DFT results

1. Y$_3$Sc$_5$N$_8$ [No. 12]: DFT-r2SCAN lattice parameter a 21.56 angstrom, unit-cell parameter b 3.289 angstrom, cell length c 5.710 angstrom
2. TiMnCo$_4$ [No. 216], aluminum on the cobalt site ($\mathrm{Al_{Co}}$), 1 in 16: DFT-r2SCAN (remark: doubtful) lattice parameter a 6.674 angstrom, mean distance between the dopant and its 6 nearest neighbours 2.387 angstrom, ΔV$_{atom}$/V$_{atom}$ 1.359 %
3. SrBi$_2$S$_4$ [No. 63], arsenic on the sulfur site ($\mathrm{As_{S}}$) (next to 4 Bi), 4.17% As: DFT-HSE06 lattice parameter a 4.043 angstrom, unit-cell parameter b 13.37 angstrom, cell length c 13.67 angstrom, mean distance between the dopant and its 4 nearest neighbours 2.902 angstrom, ΔV$_{atom}$/V$_{atom}$ 0.808 %
4. wurtzite zinc(II) oxide: DFT-r2SCAN lattice parameter a 3.243 angstrom, cell length c 5.221 angstrom; vs experimental value: a = 3.252, c = 5.203 Å
5. MnGa [R-3m], V substituting for Mn (site 1 of 3), 1 in 13: DFT-r2SCAN (remark: doubtful) lattice parameter a 12.83 angstrom, cell length c 7.905 angstrom, mean distance between the dopant and its 12 nearest neighbours 2.602 angstrom, ΔV$_{atom}$/V$_{atom}$ 1.521 %
6. SrPb$_3$Ti$_4$O$_{12}$ [No. 38], tin on the lead site ($\mathrm{Sn_{Pb}}$) (site 1 of 3), 1 in 6: DFT-r2SCAN lattice parameter a 7.671 angstrom, unit-cell parameter b 7.651 angstrom, cell length c 8.970 angstrom, mean distance between the dopant and its 4 nearest neighbours 2.271 angstrom, ΔV$_{atom}$/V$_{atom}$ 2.185 %
7. ZnGa$_3$Al$_{12}$ [No. 123]: DFT-r2SCAN lattice parameter a 3.947 angstrom, cell length c 16.48 angstrom
8. Nb2Mn3Al [P63/mmc], Hf substituting for Nb, 1 in 12: DFT-PBEsol lattice parameter a 4.824 angstrom, cell length c 7.984 angstrom, mean distance between the dopant and its 16 nearest neighbours 2.884 angstrom, ΔV$_{atom}$/V$_{atom}$ 0.467 %
9. SiSn [Pmm2], C substituting for Sn (site 4 of 6), 4.17% C: DFT-r2SCAN lattice parameter a 4.172 angstrom, unit-cell parameter b 4.208 angstrom, cell length c 17.89 angstrom, mean distance between the dopant and its 4 nearest neighbours 2.258 angstrom, ΔV$_{atom}$/V$_{atom}$ -3.132 %
10. In$_6$Ga [No. 12]: DFT-PBEsol lattice parameter a 9.978 angstrom, unit-cell parameter b 4.896 angstrom, cell length c 7.076 angstrom
11. hafnium pentatelluride [No. 63], molybdenum on the hafnium site ($\mathrm{Mo_{Hf}}$), 1 in 6: rVV10 lattice parameter a 4.010 angstrom, unit-cell parameter b 14.67 angstrom, cell length c 13.92 angstrom, mean distance between the dopant and its 8 nearest neighbours 2.900 angstrom, ΔV$_{atom}$/V$_{atom}$ -1.083 %
12. W2Pd [P4/nmm]: DFT-PBEsol lattice parameter a 3.211 angstrom, cell length c 8.882 angstrom, density 17.19 g cm⁻³, average nearest-neighbor distance 2.692 angstrom, average distance from W to its 8 nearest neighbors 2.724 angstrom
13. ZrMo$_3$S$_8$ [No. 187], tungsten on the molybdenum site ($\mathrm{W_{Mo}}$) (site 2 of 2), 1 in 9: r²SCAN+D3(BJ) lattice parameter a 3.263 angstrom, cell length c 24.62 angstrom, mean distance between the dopant and its 6 nearest neighbours 2.417 angstrom, ΔV$_{atom}$/V$_{atom}$ 0.006 %
14. bcc chromium metal, cobalt substitutional ($\mathrm{Co_{Cr}}$), 6.25% Co: DFT-PBEsol (remark: doubtful) lattice parameter a 2.816 angstrom, mean distance between the dopant and its 8 nearest neighbours 2.454 angstrom, ΔV$_{atom}$/V$_{atom}$ 0.096 %
15. HfSnS$_2$Te$_2$ [No. 74], arsenic on the tellurium site ($\mathrm{As_{Te}}$), 1 in 8: DFT-PBEsol lattice parameter a 7.647 angstrom, unit-cell parameter b 7.610 angstrom, cell length c 10.75 angstrom, mean distance between the dopant and its 3 nearest neighbours 2.675 angstrom, ΔV$_{atom}$/V$_{atom}$ -2.248 %
16. MoP2 [Cmc21], Cd substituting for Mo, 1 in 12: DFT-r2SCAN lattice parameter a 3.188 angstrom, unit-cell parameter b 11.28 angstrom, cell length c 5.035 angstrom, mean distance between the dopant and its 7 nearest neighbours 2.663 angstrom, ΔV$_{atom}$/V$_{atom}$ 2.223 %
17. Ti$_3$Ir$_2$Ge$_3$ [No. 189], gallium on the germanium site ($\mathrm{Ga_{Ge}}$), 1 in 9: DFT-r2SCAN lattice parameter a 7.057 angstrom, cell length c 2.924 angstrom, mean distance between the dopant and its 10 nearest neighbours 2.784 angstrom, ΔV$_{atom}$/V$_{atom}$ -0.131 %
18. ZrAuCu$_4$ [No. 216]: DFT-r2SCAN lattice parameter a 6.920 angstrom
19. UWB$_4$ [No. 65], hafnium on the uranium site ($\mathrm{Hf_{U}}$), 1 in 4: DFT-PBEsol lattice parameter a 7.297 angstrom, unit-cell parameter b 9.303 angstrom, cell length c 3.570 angstrom, mean distance between the dopant and its 18 nearest neighbours 2.776 angstrom, ΔV$_{atom}$/V$_{atom}$ -1.381 %
20. Co16Ni2P9 [Cm], close pair: DFT-r2SCAN lattice parameter a 8.782 angstrom, unit-cell parameter b 9.968 angstrom, cell length c 6.614 angstrom, minimum Ni–Ni separation 2.505 angstrom
21. VO2 [Cmcm]: DFT-r2SCAN lattice parameter a 5.565 angstrom, unit-cell parameter b 8.222 angstrom, cell length c 6.162 angstrom, density 3.908 g cm⁻³, average nearest-neighbor distance 1.753 angstrom, smallest interatomic separation 1.670 angstrom; vs experimental value: VO2 (P21/c): density 4.654 g/cm³
22. Hf2RhNiCu2Al2 [P-4m2]: DFT-r2SCAN lattice parameter a 4.356 angstrom, cell length c 6.183 angstrom
23. ScAgS$_2$ [No. 156]: DFT-HSE06 lattice parameter a 3.784 angstrom, cell length c 6.779 angstrom, density 4.286 g cm⁻³, average nearest-neighbor distance 2.518 angstrom, average distance from Sc to its 6 nearest neighbors 2.592 angstrom
24. Ti$_3$ZnN [No. 63], copper on the zinc site ($\mathrm{Cu_{Zn}}$), 25% Cu: DFT-r2SCAN lattice parameter a 3.058 angstrom, unit-cell parameter b 10.61 angstrom, cell length c 8.258 angstrom, mean distance between the dopant and its 8 nearest neighbours 2.663 angstrom, ΔV$_{atom}$/V$_{atom}$ -0.822 %